With DFT-PBE, we obtain for ReSeTe (space group No. 186) a calculated band gap of 0.00 eV.
Calculations on Mg2HfSnO6 (space group R3) with PBEsol+U yield a calculated band gap of 3.59 eV.
Calculations on SnTaSe₄ (space group No. 164) ((0001) in-plane biaxial strain of -3%) with DFT-PBEsol yield a calculated band gap of 0.00 eV.
With WC, we obtain for cubic perovskite TiSrO₃ a calculated band gap of 1.84 eV. Experimentally, it has a band gap of 3.26 eV (an indirect gap, at a low temperature, by optical absorption, on a single crystal).
Calculations on Ti3MoN2 (space group Imm2) (-1.5% uniaxial strain along [010]) with MS2 yield a calculated band gap of 0.00 eV.
With DFT (LDA), we obtain for CoRh (space group No. 123) a calculated band gap of 0.00 eV.
With PBE+D3(BJ), we obtain for CuAu-ordered Ga₀.₅Al₀.₅N a calculated band gap of 2.81 eV.
With rev-vdW-DF2, we obtain for ScGe₂SbTe₅ (space group No. 156) a calculated band gap of 0.38 eV.
With DFT-PBEsol, we obtain for In₃Pd (space group No. 139) a calculated band gap of 0.00 eV.
With DFT-PBE, we obtain for GaSc₂YN₄ (space group No. 8) (under an applied pressure of 16 GPa) a calculated band gap of 0.50 eV.
With GW (G0W0 from PBE), we obtain for wurtzite GaAs a calculated band gap of 0.87 eV. Experimentally, GaAs (F-43m) has a band gap of 1.4 eV (300 K).
Calculations on NbNaO₃ (space group No. 160) ((0001) in-plane biaxial strain of +0.75%) with DFT (r2SCAN) yield a calculated band gap of 2.85 eV. In experiments on unstrained NbNaO3 (Pbcm), the band gap is 3.4 eV (photoconductivity).
Calculations on BiLi₃ (space group No. 194) (uniaxial strain ∥ [112̄0]: +2.4%, transverse dimensions constant) with mBJ yield a calculated band gap of 1.11 eV. Experimentally, unstrained BiLi3 (Fm-3m) has a band gap of 0.7 eV (thermal gap).
Calculations on ordered SrHf₀.₅Zr₀.₅O₃ (space group No. 14) ((001) in-plane biaxial strain of +2.4%) with DFT (r2SCAN) yield a calculated band gap of 4.13 eV.
With HSE06@PBE, we obtain for LuLaO₃ (space group No. 156) ((0001) in-plane biaxial strain of -0.8%) a calculated band gap of 6.05 eV. In experiments on LuLaO3 (Pnma), the optical gap is 5.6 eV (at an unstated temperature, on a single crystal).
With DFT-PBEsol, we obtain for PbNaO2 (space group P4/mmm) a calculated band gap of 0.00 eV.